With DFT (LDA), we obtain for a nanosheet of LaYTe$_{6}$ [Amm2] (2-layer slab) a WF of 5.2 eV. Calculations on the (100) surface of PtCu2 [P21/m] (8.9 Å film) with DFT-r2SCAN yield a WF of 5.2 eV. With DFT-PBE, we obtain for Sb substituting for Se (site 1 of 4) in a sheet of Hf3TiSe8 (1 in 24) a WF of 5.4 eV. Calculations on ordered Zr$_{0.5}$Ti$_{0.5}$N(10$\bar{1}$0) surface [R$\bar{3}$m] (4.5 Å thin film) with DFT (LDA) yield a WF of 4.1 eV. Calculations on CuO(101) surface [P4$_{2}$/mmc] (10.2 Å thin film) with DFT-PBE yield a WF of 5.4 eV. As measured, CuO (tenorite, C2/c) has a work function of 5.3 eV. Calculations on the (110) surface of PbGe [F-43m] (6.8 Å film) with DFT-PBEsol yield a WF of 4.5 eV. With DFT-r2SCAN, we obtain for ordered W$_{0.8}$Mo$_{0.2}$(010) surface [Fmmm] (4.5 Å thin film) a WF of 4.6 eV. Calculations on Al(111) surface (14.0 Å thin film) with DFT-r2SCAN yield a WF of 4.0 eV. When it is measured, the work function is 4.26 eV ((111) face). Calculations on MgIn$_{2}$N$_{2}$(11$\bar{2}$0) surface [R$\bar{3}$m] (5.0 Å thin film) with DFT-PBE yield a WF of 4.2 eV. With DFT-PBE, we obtain for rutile-type RuO$_{2}$(001) surface (6.2 Å thin film) a WF of 4.4 eV. Measurements on RuO2 (P42/mnm) find a work function of 5.1 eV. Calculations on the (100) surface of HfTiMo2Si4 [C2/m] (18.8 Å film) with DFT-PBEsol yield a WF of 4.0 eV. With DFT-PBE, we obtain for Hf$_{5}$CN$_{4}$(110) surface [I4/m] (20.4 Å thin film) a WF of 2.6 eV. Calculations on As incorporated on the Te sublattice (AsTe) (site 1 of 3) in a sheet of Hf$_{2}$ZrSe$_{3}$Te$_{3}$ (x_As = 11.1%) with DFT-PBEsol yield a WF of 5.1 eV. Calculations on AgNiSn$_{2}$(10$\bar{1}$0) surface [P$\bar{3}$m1] (14.3 Å thin film) with DFT (LDA) yield a WF of 4.5 eV. With DFT-PBEsol, we obtain for TaNbCP(11$\bar{2}$0) surface [P$\bar{6}$m2] (8.1 Å thin film) a WF of 4.7 eV. Calculations on ordered Si$_{1.5}$Ge$_{0.5}$C(100) surface [C2] (5.1 Å thin film) with DFT-PBE (remark: doubtful) yield a WF of 5.0 eV.